Simulation summary

## In31VN32 [Pm-3m]
r2SCAN results
formation energy: 0.05 eV/atom

## YAG (YAG) [No. 230]
PBEsol results
formation energy: -3.35 eV/atom
measured: formation enthalpy -7177 kJ/mol (298 K, calorimetry)

## MgTiN₂ [No. 166]
r2SCAN results
formation energy: -1.56 eV/atom

## CaTi(BO3)2 [R-3]
HSE06 results
formation energy: -2.93 eV/atom